First-principles data

According to PET-OMat-S+D3(BJ) (machine-learned potential), Rb2HgTe (space group Fm-3m) has an isotropic shear modulus μ (Hill approximation) of 9.02 GPa, a VRH-averaged elastic modulus E of 22.55 GPa, a second-order elastic constant C11 of 22.55 GPa, a second-order elastic constant C12 of 11.21 GPa, a second-order elastic constant C44 of 12.32 GPa and an isotropic Poisson ratio (VRH) of 0.249.
According to SOGGA, BeAg2SnSe4 (space group I-4) has an average volume per atom of 23.5 Å³/atom.
At the HSE06 level, ordered In0.75Ga0.25Se0.25S0.75 (space group Pm) (-1% biaxial strain in the (001) plane) shows a lowest zone-centre optic mode frequency (negative when imaginary) of 44.26 cm⁻¹.
At the r2SCAN level, Li3Zn (space group P4/mmm) shows a computed E_gap of 0.00 eV.
At the PBEsol level, InAl2P2Sb (space group Imm2) (remark: without LO-TO splitting) shows a top zone-centre optical mode of 424 cm⁻¹.
According to r2SCAN, In5As2Sb3 (space group Imm2) (-1.5% biaxial strain in the (001) plane) has a strain energy E_s of 3.174 meV/atom and a half-trace of the in-plane stress tensor (compression negative) of -1.065 GPa.
According to PBEsol, Ge3Se2Te (space group C2/c) has a lowest zone-centre optic mode frequency (negative when imaginary) of -86.07 cm⁻¹.
According to SCAN, ordered Sn0.5Si0.5O2 (space group Cmmm) has an average volume per atom of 9.8 Å³/atom.
According to SevenNet-0 (machine-learned potential), BaRh3Ga2 (space group P6/mmm) has an isotropic shear modulus μ (Hill approximation) of 39.06 GPa, a VRH-averaged elastic modulus E of 104.1 GPa, a second-order elastic constant C11 of 138.6 GPa, a second-order elastic constant C12 of 65.61 GPa, a second-order elastic constant C13 of 95.43 GPa and a second-order elastic constant C33 of 166.6 GPa.
At the HSE06 level, FeCd2 (space group Cmcm) (on the lattice of FeZn2) shows a D(E) averaged from about 0.2 eV below to about 0.2 eV above E_F of 0.266 states/eV per atom, an electron spin polarization in an energy window around E_F of -16.48 % and a maximum local spin moment of 2.889 μB.
According to PBEsol, Ta2O5 (space group Cmmm) (+2% biaxial strain in the (001) plane) has a lowest zone-centre optic mode frequency (negative when imaginary) of -89.66 cm⁻¹.
At the r2SCAN level, half-Heusler TiIrAs (space group F-43m) (at 4 GPa) shows an average volume per atom of 16.8 Å³/atom.
At the PBEsol0+SOC level, ordered Cs0.5Rb0.5CdP (space group P4mm) (+0.8% biaxial strain in the (001) plane) shows an average volume per atom of 28.0 Å³/atom.
According to HSE06, BaCoPtP2 (space group I-4m2) (on the lattice of BaCoNiP2) has a net spin moment of 0.34 Bohr magnetons per atom.
At the PBEsol level, AgCd2InSe4 (space group I-42m) shows a second-order elastic constant C44 of 21.40 GPa, an isotropic Poisson ratio (VRH) of 0.371, a longitudinal acoustic velocity (polycrystalline average) of 3.567 km/s, a S-wave velocity of the polycrystalline material of 1.613 km/s and a θ_D from elastic constants of 179.0 K.
At the r2SCAN level, ordered TaSi0.75Ge0.25 (space group C2/m) shows a D(E) averaged from about 0.2 eV below to about 0.2 eV above E_F of 0.350 states/eV per atom.
At the r2SCAN+rVV10 level, Cs2Ga2BiAsO (space group Cm) shows an average electron effective mass of 0.26 m_e.
At the r2SCAN+D3(BJ)-ATM level, ordered Al0.25Ga0.75O (space group C2) shows a heat of formation of -1.95 eV per atom.
In the lab, ZnMoO4 (P2/c) shows an optical gap of 3.17 eV (at an unstated temperature, by optical absorption, on a powder of microcrystals). According to HSE06, monoclinic ZnMoO4 (+3% uniaxial strain along [001]) has a computed E_gap of 3.72 eV.
According to r2SCAN, InBNP (space group R3m) (at 15 GPa) has a lattice parameter a of 3.263 Å, a lattice constant c of 16.54 Å, a volumetric mass density of 5.574 g/cm³, a mean nearest-neighbour distance of 1.775 Å, a d_min(B–first shell) of 1.505 Å and a largest B–ligand distance in the first coordination shell of 1.505 Å.
Experimentally, unstrained AlSb (zincblende, F-43m) has a smallest direct gap of 2.22 eV (298 K, electroreflectance). According to DD-r2SCANH, wurtzite AlSb (space group P63mc) (+1.5% biaxial strain in the (0001) plane, other dimensions held) has a computed minimum vertical band gap of 1.524 eV.
At the SG4 level, TaCu2Al (space group P4/mmm) shows a heat of formation of -0.02 eV per atom.
At the PBEsol level, BaZrAs2O8 (space group P-3) shows a bulk modulus K of 29 GPa.
According to HSE06, Cu2Te2S (space group C2/m) has a computed E_gap of 0.00 eV.